Within DFT (r2SCAN), intermetallic RhCu3Al6 in P3m1 is found to have a computed band gap of 0.00 eV.

intermetallic Ca3Pd8Au in R3m was studied in SG4, where its density of states within about 0.4 eV of the Fermi level equals 0.565 states/eV per atom.

Within SevenNet-l3i5 (machine-learned potential), AsO8PZn3 in P1 is found to have a formation energy of -1.62 eV/atom.

Se-site P in ordered WSe0.5Te1.5 in P-3m1 (on 1 of 8 sublattice sites) was studied in hybrid DFT (HSE06) (remark: doubtful: it includes the strain energy of another functional's geometry), where its substitution energy equals 1.20 eV.

Within hybrid DFT (HSE06), a (001)-oriented surface of Hf2NbC3 (hafnium niobium carbide) in I4/mmm (thickness t = 6.8 Å) (remark: doubtful) is found to have a work function of 3.46 eV.

A (110)-oriented surface of IrRhGe4 (iridium rhodium germanide) in I41/amd (thickness t = 4.2 Å) was studied in DFT (LDA), where its density of states within about 0.2 eV of the Fermi level equals 0.493 states/eV per atom.

A neutral missing Cs atom in Cs2OsCl6 (cesium osmium chloride) in Fm-3m (supercell of 36 atoms) was studied in DFT (r2SCAN), where its density of states within about 0.4 eV of the Fermi level equals 0.397 states/eV per atom, its spin polarisation near the Fermi level equals -99.95 %, its net spin moment of the cell equals 9 μB and its largest spin moment on one atom equals 1.688 μB.

Within HSEsol, a (001)-cut slab of GeHgRb2Se4 (approximately 14 Å thick, indexed in the ordered unit cell, with Te on the outermost Se sites) (remark: doubtful: the cells may differ in a second way, such as a distortion that only some of them made, so their differences needn't come from the stated change) is found to have a computed smallest direct gap of 1.394 eV.

In-site Zn in intermetallic Zr5InPb3 in P63/mcm (on 1 of 4 sublattice sites) was studied in hybrid DFT (HSE06), where its density of states within about 0.4 eV of the Fermi level equals 0.523 states/eV per atom.

Within r2SCAN+SOC, SrAgCu2Sb2 (strontium silver copper antimonide) in P-3m1 (remark: doubtful: it includes the strain energy of another functional's geometry) is found to have a formation energy of -0.35 eV/atom.

Os-site Cu in CsCl-type OsSi (on 1 of 16 sublattice sites) was studied in MACE-MPA-0 (machine-learned potential), where its substitution energy equals 1.84 eV.

Within TM, a (001)-oriented surface of Au2BaSe4Si in I222 (thickness t = 8.2 Å) (remark: doubtful: it includes the strain energy of another functional's geometry) is found to have a surface energy of 0.37 J/m2.

A (100)-oriented surface of ordered Mg0.2Hg0.8S0.2Te0.8 in I-4m2 (thickness t = 6.8 Å) was studied in hybrid DFT (HSE06), where its computed smallest direct gap equals 1.327 eV.

A neutral Ca vacancy in Ba2CaAg2S4 in C2/m (36-atom cell, from the pure elements) was studied in hybrid DFT (HSE06) (remark: doubtful: it includes the strain energy of another functional's geometry), where its formation energy equals 6.92 eV.

Within DFT (r2SCAN), KRb3CdP2 (potassium rubidium cadmium phosphide) in R3m is found to have a formation energy of -0.44 eV/atom.

Within DFT (r2SCAN), Mg-site Au in intermetallic MgLaCuGa2 in I-4m2 (on 1 of 5 sublattice sites) is found to have a substitution energy of -0.74 eV.

Within MACE-MPA-0 (machine-learned potential), Pt substituting for Ca in K2NiF4-type Ca2SiO4 in I4/mmm (1 in 10) is found to have a substitution energy of 8.13 eV.

A (100)-cut slab of intermetallic Fe5Rh (~13 Å thick, outermost Fe replaced by Os) was studied in DFT (r2SCAN), where its magnetic moment equals 1.91 μB/atom.

Within DFT (r2SCAN), intermetallic PtCo3Ni in Cm is found to have a computed band gap of 0.00 eV.

Within hybrid DFT (HSE06), a (010)-oriented surface of ordered InGaS0.5Te2.5 in Cm (thickness t = 8.3 Å) is found to have a mean distance to the nearest neighbour of 2.555 Å, a distance between the film's outermost nuclei of 8.782 Å and a shortest distance between two atoms of 2.390 Å.

Within DFT (r2SCAN), intermetallic Pd2CuIn in I4/mmm is found to have a formation energy of -0.45 eV/atom.

A (101)-oriented surface of BaFGaSb in P4/nmm (thickness t = 8.3 Å) was studied in hybrid DFT (HSE06), where its ionization potential equals 4.06 eV.

Within PET-OMat-S (machine-learned potential), a (100)-oriented surface of intermetallic Co2Ni3Cu2 in I4mm (thickness t = 4.9 Å) is found to have a surface energy of 2.11 J/m2.

Within DFT (r2SCAN), Rh-site Pt in intermetallic NbRh3 in Pm-3m (16.7% Pt substitution) is found to have a lattice constant a of 3.882 Å, a mean distance from the doped site to its 12 nearest neighbours of 2.745 Å and a change in volume per atom of 1.265 %.

Li-site Be in alpha-Li2O (on 1 of 32 sublattice sites) was studied in hybrid DFT (HSE06) (remark: doubtful), where its computed widest gap near the Fermi level equals 6.511 eV, its net spin moment of the cell equals 0.000 μB and its largest spin moment on one atom equals 0.000 μB. As measured, undoped Li2O (Fm-3m) has a band gap of 8.0 eV.

Neutral interstitial He in AgBr2GaI2 in P1 (supercell of 30 atoms) was studied in DFT (r2SCAN), where its largest shift of a host atom equals 0.265 Å.

Neutral interstitial F in IO6RhSr in P312 (supercell of 27 atoms) was studied in DD-RSH-CAM (remark: doubtful), where its computed widest gap near the Fermi level equals 2.273 eV.

A (110)-oriented surface of Ti3AlO (titanium aluminum oxide) in Cmcm (thickness t = 11.6 Å) was studied in DFT (r2SCAN), where its computed band gap equals 0.00 eV.

Within DFT (LDA), CdHgSeTe in P2 is found to have a computed gap between filled and empty levels of 0.155 eV.

Within PBEsol+SOC, NdScGe (neodymium scandium germanide) in I4/mmm is found to have a computed band gap of 0.00 eV.

Within DFT (r2SCAN), intermetallic NbW2MoCo8 in P3m1 is found to have a lattice constant a of 4.650 Å and a lattice constant c of 7.610 Å.

Within r2SCAN+rVV10, a (110)-oriented surface of Ag2Cu3F8 (silver copper fluoride) in C2/m (thickness t = 5.1 Å) is found to have an electron affinity of 5.40 eV.